Calculations on ordered Mg₀.₂₅Cd₀.₇₅S (P4̄m2) with PET-MAD-S 1.6 (machine-learned potential) yield an energy of formation of -1.04 eV per atom.

With LDA, we obtain for NiS₆F₂ (C2/m) (remark: doubtful: it includes the strain energy of another functional's geometry) an energy of formation of -0.61 eV per atom.

Calculations on TiTa₂Nb₃ (P4/mmm) (+1.5% uniaxial strain along [110]) with PBEsol yield a density of states within about 0.2 eV of the Fermi level of 1.627 states/eV per atom, an energy relative to the unstrained cell of 1.295 meV/atom and a uniaxial stress, positive in tension of 1.555 GPa.

Calculations on CaIrMnSi2 (I-4m2) with PBEsol+DMFT yield a largest lasting moment of a d shell in the paramagnet of 2.479 μB and a largest instantaneous moment of a d shell of 2.896 μB.

With PBEsol, we obtain for W₄Al₃ (I4/mmm) a bulk modulus of 213 GPa.

With HSE06, we obtain for ordered Ga₀.₅Al₀.₅Sb (P3m1) (-1% uniaxial strain along [0001]) a calculated band gap of 0.76 eV.

Calculations on V₂Ni (Fmmm) with r2SCAN-L yield a density of states within about 0.2 eV of the Fermi level of 1.042 states/eV per atom and a mean Fermi velocity of 3.206 10⁵ m/s.

With rVV10, we obtain for YCdNS (R3̄m) (remark: without LO-TO splitting) a top optical phonon of 319 cm⁻¹.

With PET-OMat-S (machine-learned potential), we obtain for MoAl₂Cu (P4/mmm) a volume of 14.4 Å³ per atom.

Calculations on Zr₆BSi₂ (P6̄2m) with PBEsol yield an energy of formation of -0.67 eV per atom.

With PBEsol, we obtain for TiHf₃Mo₂C₃ (P3m1) a volume of 14.1 Å³ per atom.

Calculations on ScTaTiFe₃ (I4/mmm) with HSE06 yield an energy of formation of 0.13 eV per atom.

Calculations on W₆RuCo (Pm3̄) with optPBE-vdW yield a volume of 15.4 Å³ per atom.

With optB88-vdW, we obtain for Au₃Zn (P6̄m2) a density of states within about 0.2 eV of the Fermi level of 0.302 states/eV per atom, a mean Fermi velocity of 10.06 10⁵ m/s, a shear modulus (Hill average) of 34.19 GPa, a Young's modulus (Hill average) of 95.53 GPa, an elastic constant C11 of 189.4 GPa and an elastic constant C12 of 142.6 GPa.

Calculations on CaCuAl (P6̄2m) with SCAN (remark: doubtful: it includes the strain energy of another functional's geometry) yield an energy of formation of -0.27 eV per atom.

Calculations on Al2Se5 (I4/m) (-0.5% biaxial strain in the (001) plane) with PBEsol+D3(BJ)-ATM yield a lowest optical phonon at the zone centre (negative if imaginary) of 99.41 cm⁻¹, a mean electronic relative permittivity of 11.49, a long-wavelength refractive index (mean over directions) of 3.390 and a birefringence (extraordinary less ordinary index) of -0.927.

With LDA, we obtain for Se (C2/m) (at 2 GPa) a density of states within about 0.2 eV of the Fermi level of 0.578 states/eV per atom and a mean Fermi velocity of 6.322 10⁵ m/s.

With PET-OMAD-S+D3(BJ) (machine-learned potential), we obtain for ordered BeSe₀.₅S₀.₅ (Imma) a bulk modulus of 39 GPa.

Calculations on W₅MoN₆ (P6̄m2) with MACE-MPA-0 (machine-learned potential) yield a lowest optical phonon at the zone centre (negative if imaginary) of 61.56 cm⁻¹.

With r2SCAN, we obtain for Sn3Ge5 (Cm) a density of states within about 0.2 eV of the Fermi level of 0.040 states/eV per atom.

Calculations on Cu₂ZnSiSe₂Te₂ (Fmm2) (-1% uniaxial strain along [001]) with HISS yield a calculated band gap of 1.36 eV.

With PBEsol, we obtain for CdHgZn4S2Te4 (C222) a bulk modulus of 54 GPa.

As measured, HfO2 (monoclinic, P21/c) has a refractive index of 1.88 (film, at 630 nm, sputtered 120 min, 410 nm thick, spectrophotometry). Calculations on monoclinic HfO₂ (P2₁/c) (+2.25% shear strain between [001] and [010]) with G0W0+BSE yield a refractive index at 589 nm with excitons of 2.203.

Calculations on Co₃NiSi₈ (Pm3̄m) (+4.5% biaxial strain in the (110) plane) with GFN1-xTB (tight binding) yield a volume of 14.4 Å³ per atom.

Calculations on Ba₄Sn₃O₁₀ (I4/mmm) with rigid-ion Morse (force field) yield a lowest optical phonon at the zone centre (negative if imaginary) of 51.31 cm⁻¹.

Calculations on Sc₂N (I4₁/amd) with r2SCAN yield a density of 3.602 g/cm³, a mean distance to the nearest neighbour of 2.234 Å, a lattice constant a of 4.455 Å, a lattice constant c of 9.656 Å and a mean distance from the N site to its 6 nearest neighbours of 2.234 Å.

With PET-OMat-S (machine-learned potential), we obtain for Pb₂CdSnS₄ (R3̄m) a lowest optical phonon at the zone centre (negative if imaginary) of 37.08 cm⁻¹.

With SCAN+rVV10, we obtain for MnCr₂Se₄ (P1̄) a mean electron mass of 0.82 electron masses.

Calculations on RbK4CuO2Te (P4/mmm) with MACE-MPA-0 (machine-learned potential) (remark: without LO-TO splitting) yield a top optical phonon of 614 cm⁻¹.

Calculations on ordered BaSe₀.₇₅Te₀.₂₅ (I4/mmm) (-0.5% uniaxial strain along [110]) with PBEsol yield a static permittivity of 14.5.

In experiments on PbSe (Fm-3m) at ambient pressure, the volume is 28.71 Å³/atom (diffraction). With PET-MAD-S 1.6 (machine-learned potential), we obtain for PbSe (P21/m) (at 1.5 GPa) a volume of 31.7 Å³ per atom.

Calculations on Rb₂NaInI₄ (P2/m) with MVS (remark: doubtful) yield a hole mass (harmonic mean over directions) of 1.229 m_e.